* orthorhombic AlNbO4 (aluminum niobate) (#65): HSE06 shear sound speed (polycrystalline) 5.127 km/s, elastic Debye temperature θ_D 781.5 K
* Fe2Sb2O7 (C2/m): LDA+SOC (remark: not the ground state) magnetic moment per atom 0.74 Bohr magnetons per atom
* tetragonal Ag2 Se4 Zn1 (#88): r2SCAN enthalpy of formation -0.08 eV/atom
* tetragonal Nb6 Se4 Ta1 V1 (#107): optB88-vdW D(E) averaged from about 0.4 eV below to about 0.4 eV above E_F 0.612 states/eV per atom
* trigonal Cs2PbCl6 (cesium hexachloroplumbate(IV)) (#164): optB86b-vdW cell volume per atom 30.9 Å³ per atom [lab value: Cs2PbCl6 (Fm-3m): volume = 31.38 Å³/atom (diffraction)]
* monoclinic Ag2 Cd1 S4 Sn1 (#6), uniaxially strained by +1.5% along [100]: PBEsol wavenumber of the lowest-lying optical phonon at the Brillouin zone centre (negative if imaginary) 27.57 cm⁻¹
* monoclinic O8 Sb2 Sn1 Sr1 (#12): G0W0+BSE binding energy of the lowest Q = 0 exciton 0.709 eV, lowest bright exciton energy 3.286 eV, refractive index at 589 nm including excitonic effects 1.922
* rhombohedral Au2 Sb1 Sn1 (#166), +1.5% equibiaxial strain in (11-20): HSE12s D(E) averaged from about 0.2 eV below to about 0.2 eV above E_F 0.388 states/eV per atom, average v_F 10.99 10⁵ m/s, strain energy per atom 1.986 meV/atom, mean in-plane stress (negative in compression) 1.005 GPa
* tetragonal Mo2 Si8 W1 Zr1 (#123): PET-OMat-S (machine-learned potential) enthalpy of formation -0.42 eV/atom
* Cs2K2OAt2 (I4/mmm): PBEsol (remark: doubtful) harmonic average of the effective mass of holes over crystal directions 2.099 m_e
* trigonal Hg2 Pt3 (#164): AM05 D(E) averaged from about 0.2 eV below to about 0.2 eV above E_F 0.676 states/eV per atom
* trigonal C3 Hf2 Mo1 (#156): MS2 (remark: doubtful: it includes the strain energy of another functional's geometry) enthalpy of formation 0.05 eV/atom
* orthorhombic Ba1 O3 (#41): HSE06 (remark: doubtful: two programs disagree under PBEsol) cell length a 6.022 angstrom
* tetragonal Sb1 Ti1 Y1 (#129): r2SCAN room-temperature resistivity 44.8 uOhm cm
* tetragonal Al2 As2 Bi1 Ga1 (#119): HLE17 harmonic average of the effective mass of holes over crystal directions 0.080 m_e
* tetragonal Ba1 Ca2 Mg1 O1 (#123): HSE06 D(E) averaged from about 0.2 eV below to about 0.2 eV above E_F 0.421 states/eV per atom, Voigt–Reuss–Hill shear modulus 21.98 GPa, Hill-averaged Young's modulus 54.24 GPa, second-order elastic constant C11 55.47 GPa, second-order elastic constant C12 35.61 GPa, second-order elastic constant C13 15.99 GPa